DFT results

Formula	Space group	Case	experiment	Theory	Remark	Result
LiLaBi2	P4/nmm	-	-	PW91	doubtful	density of states within about 0.2 eV of the Fermi energy 0.264 states/eV per atom
AsBa2Cl2Cs	P-6m2, #187	+0.75% uniaxial deformation along [11-20]	-	MACE-MPA-0 (machine-learned potential)	-	strain energy Es 0.202 meV/atom; σ_uniaxial (tensile > 0) 0.224 GPa
WO3 (tungsten oxide)	P4/nmm, #129	(110) biaxial strain, ε∥ = -4.5%, ε⊥ = 0	-	PBE	-	min. optical phonon freq. at Γ (imag. as negative) -294.3 cm^-1
GaAlCO	P3m1	+3.6% uniaxial strain along [0001]	-	LAK	-	density of states within about 0.2 eV of the Fermi energy 0.054 states/eV per atom
Ru3Co2Ga5	R-3m	-1.5% biaxial strain in the (0001) plane	-	PBEsol	doubtful	density of states within about 0.2 eV of the Fermi energy 0.551 states/eV per atom
intermetallic FePdPt2	P4/mmm, #123	-	-	PET-OMat-S (machine-learned potential)	not the ground state	elastic constant C44 97.07 GPa; Hill-averaged Poisson ratio 0.321; speed of sound (longitudinal, polycrystalline) 4.273 km/s; speed of sound (shear waves, polycrystal) 2.195 km/s; Debye temperature ΘD from the average sound velocity 298.1 K
CoRu3Ni2Si3 (cobalt ruthenium nickel silicide)	P3m1, #156	lattice fixed to that of CoPt3Ni2Si3	-	PBE	-	magnetization M 0.34 μB per atom
PtNiSi (platinum nickel silicide)	F-43m, #216	under an applied pressure of 5 GPa	-	PBE	-	min. optical phonon freq. at Γ (imag. as negative) 190.9 cm^-1
AgAlO2	R3m	-	AgAlO2 (P63/mmc): volume = 11.09 Å³/atom (diffraction)	MACE-MPA-0 (machine-learned potential)	-	atomic volume 11.2 Å³/atom
Pb2RuMnO6 (lead ruthenium manganese oxide)	I4/m, #87	-	-	r2SCAN	-	magnetization M 0.13 μB per atom
Zr2MnCoSe2 (zirconium manganese cobalt selenide)	R3m, #160	-	-	LDA	doubtful	density of states within about 0.2 eV of the Fermi energy 0.079 states/eV per atom
Ge3Si	P3m1, #156	-1.5% isotropic strain within the (0001) plane	-	LDA	-	strain energy Es 6.112 meV/atom; direction-averaged in-plane stress σip (positive for tension) -3.132 GPa
intermetallic TiCo	Pm-3m, #221	-1.5% isotropic strain within the (001) plane	-	PBEsol	not the ground state	mean Fermi speed 3.219 10⁵ m/s; spin polarization around the Fermi energy 8.14 %; highest spin magnetic moment among all atomic sites 0.536 Bohr magnetons; strain energy Es 2.367 meV/atom; direction-averaged in-plane stress σip (positive for tension) -1.109 GPa
GaSe	-	sheet	-	PBEsol	-	electron affinity (EA) 3.76 eV
Y2RuFeSi2 (yttrium ruthenium iron silicide)	P-4m2, #115	-	-	PBEsol	-	E_f -0.77 eV per atom
Nb4TiN5 (niobium titanium nitride)	I4/mmm, #139	+1% isotropic strain within the (100) plane	-	SevenNet-l3i5 (machine-learned potential)	-	atomic volume 11.0 Å³/atom
CSi7	P3m1	at 1.5 GPa	-	LDA	-	atomic volume 17.1 Å³/atom
CeO	R3m	at 3 GPa	CeO (Fm-3m) at ambient pressure: density = 7.9 g/cm³	PBEsol	not the ground state	lattice constant a 3.786 Å; lattice parameter c 18.46 Å; density 6.789 g/cm3; average nearest-neighbor distance 2.283 Å; distance from cerium to the closest atom in its first coordination shell 2.229 Å; longest Ce bond length in the first coordination shell 2.502 Å
GePb2Se3	P-3m1, #164	+1% isotropic strain within the (10-10) plane	-	PBE0	-	calculated bandgap energy 0.00 eV
C5Si	P3m1, #156	-0.75% isotropic strain within the (0001) plane	-	PET-OMat-S (machine-learned potential)	-	atomic volume 7.2 Å³/atom
BaSrZr2O6	Amm2	-	-	PBEsol	-	lattice constant a 8.302 Å; unit cell dimension b 5.873 Å; lattice parameter c 5.894 Å; density 5.817 g/cm3; average nearest-neighbor distance 2.200 Å
Pb2HfTiO6 (lead hafnium titanium oxide)	P4mm, #99	-1% isotropic strain within the (001) plane	-	SCAN	doubtful	effective mass of electrons 1.05 m0
InGaNSb	P3m1	-1% biaxial strain in the (0001) plane	-	PBEsol	-	lattice constant a 3.832 Å; lattice parameter c 6.657 Å; density 6.284 g/cm3; average nearest-neighbor distance 2.176 Å; distance from nitrogen to the closest atom in its first coordination shell 1.930 Å; longest N bond length in the first coordination shell 1.930 Å
HfPtSSe3	-	2D slab, in-plane εxx = εyy = +3%	-	PBE	-	calculated minimum direct band gap 1.087 eV
KLaCr2O6 (potassium lanthanum chromium oxide)	P4/mmm, #123	-	-	r2SCAN	-	density of states within about 0.2 eV of the Fermi energy 0.360 states/eV per atom; spin polarization around the Fermi energy 100 %; highest spin magnetic moment among all atomic sites 1.653 Bohr magnetons
Cs6FeZnCl10 (cesium iron zinc chloride)	I-42m, #121	-	-	PBEsol	-	magnetization M 0.22 μB per atom
AgInSTe	P1, #1	P1 ordering, 58% unlike pairs	-	PBE	-	energy relative to the ordered I212121 structure -1.499 meV/atom
cubic CV	-	+2% isotropic strain within the (001) plane	unstrained CV (Fm-3m): volume = 9.14 Å³/atom (diffraction)	PET-OMat-S (machine-learned potential)	-	atomic volume 9.3 Å³/atom
cubic HfO3Sr	Pm-3m, #221	-	-	PBE	-	effective mass of electrons 0.49 m0
Br6CdGe	-	2D slab	-	LDA	-	electron affinity (EA) 5.42 eV
diamond cubic Si	Fd-3m, #227	-	smallest direct gap = 3.48 eV	SCC-DFTB (tight binding)	-	calculated minimum direct band gap 1.267 eV
InAlN2 (indium aluminum nitride)	P3m1, #156	uniaxial strain ∥ [0001]: +3%, transverse dimensions constant	Al0.5In0.5N (alloy, wurtzite, P63mc): optical gap = 2.56 eV (film, sputtered on sapphire, degenerate n-type 10^20-10^21 cm-3, Burstein-Moss shifted)	PBE0@PBE	-	calculated minimum direct band gap 2.127 eV